DFT results

HSE06 run on orthorhombic LiORb (No. 62) finished: atomic volume = 17.1 A^3/atom; vs expt.: volume 17.11 Å³/atom (diffraction)
r²SCAN run on tetragonal AsGaRh3 (No. 129) finished: atomic volume = 14.8 A^3/atom
r²SCAN run on cubic B6Na (No. 221) finished: atomic volume = 10.2 A^3/atom
r²SCAN run on HfZr3Fe6Al2 (P3m1) finished: atomic volume = 15.2 A^3/atom